Computed values

| formula | symmetry | case | lab value | theory | remark | result |
|---|---|---|---|---|---|---|
| TaS2 | - | freestanding sheet, isotropic in-plane strain of -0.75% | - | MS2 | - | density of states within about 0.2 eV of the Fermi level 0.731 states/eV per atom; energy relative to the unstrained cell 1.986 meV/atom; mean in-plane stress, positive in tension -1.289 N/m |
| GeSi2N4 | P21/m | at 15 GPa | - | DFT-PBEsol | - | longest distance from N to its first shell of neighbours 1.816 Å; change in volume -5.820 % |
| Au5Ba | P6/mmm, #191 | - | volume = 21.23 Å³/atom (diffraction) | MACE-MPA-0 (machine-learned potential) | - | volume 23 Å³/atom |
| Co8GeSi7 | R3, #146 | - | - | DFT-PBEsol | - | energy of formation -0.7 eV/atom |
| HgPbSeTe | Pmm2, #25 | - | - | rSCAN | doubtful: it includes the strain energy of another functional's geometry | energy of formation -0.3 eV/atom |
| ZnCd4Te5 | Imm2, #44 | - | - | MACE-MPA-0 (machine-learned potential) | - | volume 35 Å³/atom |
| ReMo2NbS8 | P-6m2, #187 | under biaxial strain of -1% in the (0001) plane | - | PBE+D3(BJ) | - | lattice constant a 3.171 Å; lattice constant c 23.80 Å; density 5.829 g/cm³; mean distance to the nearest neighbour 2.408 Å; shortest distance from Re to its first shell of neighbours 2.387 Å; longest distance from Re to its first shell of neighbours 2.387 Å |
| SiO2 | P6222 | +1% biaxial strain in the (0001) plane | - | DFT-PBEsol | - | lowest optical phonon at the zone centre (negative if imaginary) -47.55 cm⁻¹ |
| TiZnLa2O6 | R-3, #148 | under biaxial strain of -3% in the (0001) plane, other dimensions fixed | - | DFT-PBEsol | doubtful | mean electron mass 3.04 m_e |
| Mo2WZrN4 | P2/m, #10 | at a pressure of 3 GPa | - | DFT-r2SCAN | - | volume 10 Å³/atom |
| MnMg3O4 | Pm-3m, #221 | under biaxial strain of +2% in the (001) plane, other dimensions fixed | - | DFT-PBEsol | - | largest spin moment on one atom 4.275 μB; mean in-plane stress, positive in tension 6.600 GPa |
| ZrWS2 | Pmm2 | -1% uniaxial strain along [010] | - | rev-vdW-DF2 | doubtful | energy relative to the unstrained cell 1.224 meV/atom |